lithium metatantalate in C2/m by DFT (PBEsol) -> volume 12.0 Å³/atom; vs experimental value: LiTaO3 (R3c): volume 10.57 Å³/atom (293 K, diffraction)
Ba2TaSnO6 in P4/mmm, +0.75% uniaxial strain along [110] by r2SCAN meta-GGA -> volume 14.6 Å³/atom